First-principles data

revPBE gives tetragonal GaPO$_4$ (I-4) a calculated minimum direct band gap of 5.067 eV. Measurements on GaPO4 (P3121) find a band gap of 7.1 eV. PBE+D3(BJ) predicts that Mo2TeS3 (Cm) (+1% uniaxial strain along [001]) has a calculated minimum direct band gap of 1.246 eV. DFT (LDA) predicts that SnSi5 (P3m1) (remark: doubtful: the gap is so narrow that the bands may be crossed or inverted) has a calculated minimum direct band gap of 0.557 eV. DFT-PBE gives NaLiZnS2 (I-4m2) a calculated minimum direct band gap of 2.176 eV. As measured, NaLiZnS2 (alloy, P-3m1) has a band gap of 3.41 eV (UV-Vis transmission). HSE06@PBE gives aluminum indium gallium sulfide (AlInGa₂S₆) (R3, No. 146) (+5.4% shear deformation between [0001] and [11̄00]) a calculated minimum direct band gap of 2.069 eV. PBE0 gives trigonal TiSiO$_4$ (P-3m1) a calculated minimum direct band gap of 5.504 eV. PBE+SOC gives trigonal In$_2$GaAs$_3$ (P3m1) (+4.5% biaxial strain in the (0001) plane, other dimensions held) (remark: doubtful: the gap is so narrow that the bands may be crossed or inverted) a calculated minimum direct band gap of 0.073 eV. HSE06@PBE gives beta-MgSO$_4$ a calculated minimum direct band gap of 7.837 eV.